{"compound": "C6Ge2SiSn3(010) slab", "space_group": "Cm", "system": "15.3 Å thin film", "method": "PBEsol", "electron affinity [eV]": 4.61}
{"compound": "Ti2PbBiO6", "space_group": "R3", "system": "sheet, 1 layer", "method": "rVV10", "mean distance to the nearest neighbour [Å]": 2.032, "height between the outermost atoms [Å]": 4.558, "lattice constant a [Å]": 5.190}
{"compound": "W3SeS5", "system": "sheet", "method": "SevenNet-0 (machine-learned potential)", "remark": "doubtful: the cell and its end members may not have kept one structure", "energy of mixing from WS2 and WSe2 as such sheets [meV/atom]": -0.351}
{"compound": "Hg2S4SeZn3(010) slab", "space_group": "Imm2", "system": "5.9 Å thin film", "method": "PBEsol", "electron affinity [eV]": 4.27}
{"compound": "Cr2SbTe(11-20) slab", "space_group": "P-6m2", "system": "4.0 Å thin film", "method": "LDA", "work function [eV]": 4.76}
{"compound": "Cd5HgS3Se2Te", "space_group": "Pm", "method": "PBE", "energy of formation [eV/atom]": -0.51}
{"compound": "CNNbW", "space_group": "Pmm2", "system": "Zr substitutional on W, biaxially strained by -4.5% in the ordered crystal's own (010) plane, 1 out of 8", "method": "PBE", "density of states within about 0.4 eV of the Fermi level [states/eV per atom]": 0.195}
{"compound": "Se4Ti3", "space_group": "P63/m", "method": "PBEsol", "remark": "doubtful: it includes the strain energy of another functional's geometry", "energy of formation [eV/atom]": -1.26}
{"compound": "SrCuP", "space_group": "P63/mmc", "system": "neutral Cu vacancy, 24-atom cell, from the pure elements", "method": "PBEsol", "defect formation energy [eV]": 0.72}
{"compound": "3R-MoS2", "space_group": "R3m", "system": "sheet, 1 layer", "method": "r2SCAN+rVV10", "electron affinity [eV]": 4.23, "observed": "MoS2 (P63/mmc): electron affinity 4 eV"}
{"compound": "zinc metastannate(001) slab", "space_group": "C2/m", "system": "22.9 Å thin film", "method": "PBE0+D3(BJ)", "calculated smallest direct gap [eV]": 3.877, "observed": "bulk ZnSnO3 (R-3): band gap 3.7 eV (powder, optical absorption)"}
{"compound": "Y3Sc5N8", "space_group": "Pmm2", "system": "neutral N vacancy (site 1 of 6), 32-atom cell", "method": "PBEsol", "mean outward shift of the defect site's first shell of neighbours [Å]": 0.068, "largest shift of a host atom [Å]": 0.099}